First-principles data

[B1WC] Be₂STe₃Zn₂ (P4̄m2), neutral Te-on-Be antisite defect (Te_Be), supercell size: 32 atoms: computed widest gap near the Fermi level = 1.090 eV, computed gap between filled and empty levels = 1.090 eV
[LDA] HgSe₂TeZn₂ (P3m1), In incorporated on the Zn sublattice (In_Zn) (next to 4 Se), 1/8 substitution: computed gap between filled and empty levels = 0.000 eV
[MACE-MPA-0 (machine-learned potential)] As₃CsMg₂Zn₂ (P4̄m2), K incorporated on the Cs sublattice (K_Cs), 1/4 substitution: substitution energy = 0.2 eV
[HSE12s] BCo₂ (I4/mcm) (remark: doubtful: the cell isn't fully relaxed): density of states within about 0.4 eV of the Fermi level = 0.215 states/eV per atom, spin polarisation near the Fermi level = -15.77 %, largest spin moment on one atom = 2.011 μB [lab value: ordered moment 0.8 μB (tetragonal CuAl2-type, for Co)]
[PBEsol] double perovskite La₂O₆PtZn: volume = 12 Å³ per atom
[r2SCAN] As₂Mg (I4₁22): lattice constant a = 7.945 Å, lattice constant c = 4.602 Å
[SevenNet-0+D3(BJ) (machine-learned potential)] AsCaMn₂N (Cmcm), neutral N vacancy (V_N), 30-atom supercell, referenced to the pure elements: formation energy = 1.8 eV
[optPBE-vdW] Cu₂HgSeSiTe₃ (Cm), Zn incorporated on the Hg sublattice (Zn_Hg), 1/4 substitution (remark: doubtful: it includes the strain energy of another functional's geometry): substitution energy = -0.7 eV